Simulation summary

Q: What does r2SCAN meta-GGA give for Ga2LaNiZn [Imm2]?
A: The ratio of absorption cross-section to particle volume for a small sphere suspended in water at wavelengths of 400 to 700 nm is 18 μm²/μm³ and the ratio of absorption cross-section to particle volume for a small sphere suspended in water at wavelengths of 700 to 1350 nm is 5.7 μm²/μm³.

As measured, Ca2B2O5 (P21/c) has a volume of 11.91 Å³/atom (293 K, diffraction).
Q: What does r2SCAN meta-GGA give for calcium pyroborate [P-1]?
A: The V/N is 12 A^3/atom.